First-principles data

SnYZn (space group P63/mmc, hexagonal) by r2SCAN meta-GGA => bulk modulus 71 GPa
Mg4Ag7Ga5 (space group P-43m) by DFT (PBE) => bulk modulus 66 GPa
GdNiZn (space group Pnma, orthorhombic) by DFT (PBE) => bulk modulus 82 GPa
V3MoO8 (space group Cmmm) by r2SCAN meta-GGA => bulk modulus 233 GPa
P2RuV (space group P-3m1, trigonal) by r2SCAN meta-GGA => bulk modulus 121 GPa
BiCaCs (space group P4/nmm, tetragonal) by r2SCAN+rVV10 => bulk modulus 18 GPa
ScCuGe (space group F-43m) by r2SCAN meta-GGA => bulk modulus 107 GPa
Ni3S4 (space group Fd-3m) by r2SCAN meta-GGA => bulk modulus 101 GPa
Ca2CdPb (space group Fm-3m, cubic) by r2SCAN meta-GGA => bulk modulus 37 GPa
FeSiW (space group Pnma, orthorhombic) by r2SCAN meta-GGA => bulk modulus 231 GPa
neodymium orthoantimonate (NdSbO4) (space group P21/c, monoclinic) by r2SCAN+rVV10 => bulk modulus 162 GPa
Cl4CsMn (space group R-3, rhombohedral) by r2SCAN+U+rVV10 => bulk modulus 16 GPa
BeCo2SiU (space group P4/nmm, tetragonal) by r2SCAN meta-GGA => bulk modulus 147 GPa
AsAuLi2 (space group F-43m, cubic) by r2SCAN meta-GGA => bulk modulus 69 GPa
B2 MgTm by DFT (PBE) => bulk modulus 45 GPa
IrSiV (space group F-43m, cubic) by r2SCAN+rVV10 => bulk modulus 223 GPa
DyPt2In (space group P63/mmc) by DFT (PBE) => bulk modulus 123 GPa
VMoBC (space group Cmcm) by DFT (PBE) => bulk modulus 287 GPa
AlNi4Ti3 (space group P4/mmm, tetragonal) by DFT (PBE) => bulk modulus 159 GPa
AsCoO4 (space group P2/c, monoclinic), no spin by r2SCAN+U => bulk modulus 255 GPa
BeKP (space group P63/mmc, hexagonal) by r2SCAN meta-GGA => bulk modulus 49 GPa
KP3Zn4 (space group R-3m, rhombohedral) by r2SCAN+rVV10 => bulk modulus 59 GPa
B2Mn3SiTa3 (space group P-62m, hexagonal) by r2SCAN meta-GGA => bulk modulus 284 GPa
CrB-type molybdenum monoboride by DFT (PBE) => bulk modulus 309 GPa; vs observed: MoB (I41/amd): bulk modulus 311 GPa (powder, angle-dispersive X-ray diffraction in a diamond anvil cell)
KMgNaTe2 (space group Pbcm, orthorhombic) by DFT (PBE) => bulk modulus 17 GPa
TaCrP (space group P-62m) by r2SCAN meta-GGA => bulk modulus 216 GPa
Cu2IBr (space group P-4m2) by r2SCAN+rVV10 => bulk modulus 50 GPa
InRhTb (space group P-62m, hexagonal) by DFT (PBE) => bulk modulus 98 GPa
BiO19Ta7 (space group P-6c2, hexagonal) by r2SCAN+rVV10 => bulk modulus 202 GPa
AuLi2RbSi4 (space group Pmmn, orthorhombic) by r2SCAN+rVV10 => bulk modulus 33 GPa
BaBi2CsGa (space group Ima2, orthorhombic) by r2SCAN+rVV10 => bulk modulus 22 GPa
AsCTa2 (space group P63/mmc, hexagonal) by r2SCAN meta-GGA => bulk modulus 232 GPa